First-principles data

Heusler-type Mn3Si, neutral Mn on the Si site, Mn-rich environment, 32 atoms per supercell | DFT (PBE) (remark: doubtful) | formation energy E_f: 0.51 eV
ordered Hf0.5Ti0.5Ge0.5Si1.5 in C2, No. 5 | optB88-vdW (remark: doubtful: it includes the strain energy of another functional's geometry) | E_f: -0.36 eV per atom
TaMoSe4 in Cm, No. 8, freestanding sheet, 2L | optB88-vdW | cleavage energy Ecl: 0.45 J/m^2
ordered W0.5Mo0.5Se2 in C2/m, No. 12, freestanding sheet, 3L | r2SCAN+D3(BJ) | theoretical minimum direct band gap: 1.455 eV; vs measured: bulk W0.5Mo0.5Se2 (alloy, P63/mmc): smallest direct gap 1.6 eV (80 K, reflectance)